We ran r2SCAN+rVV10 on ZnSr2GeSi2 (space group #25) and found that its atomic volume is 23 Å^3/atom.
We ran HSE06+D3 on B1 PbTe and found that its atomic volume is 33 Å^3/atom. Experiment gives it a volume of 33.90 Å³/atom (diffraction).
When Zn4AuPt2 (space group #166) is calculated with r2SCAN meta-GGA, the atomic volume is 16 Å^3/atom.
When TiNb3O6 (space group R-3) is calculated with r2SCAN+U+rVV10, the atomic volume is 13 Å^3/atom.
When MgCu2SiS4 (space group #31) is calculated with HSE06 hybrid DFT, the atomic volume is 19 Å^3/atom. When it is measured, the volume is 18.83 Å³/atom (293 K, diffraction).
We ran r2SCAN meta-GGA on Hf7CeO16 (space group #2) and found that its atomic volume is 12 Å^3/atom.
We ran r2SCAN meta-GGA on In2Hf6N (space group #164) and found that its atomic volume is 20 Å^3/atom.
When Pb3CuZr5 (space group #193) is calculated with r2SCAN meta-GGA, the atomic volume is 22 Å^3/atom.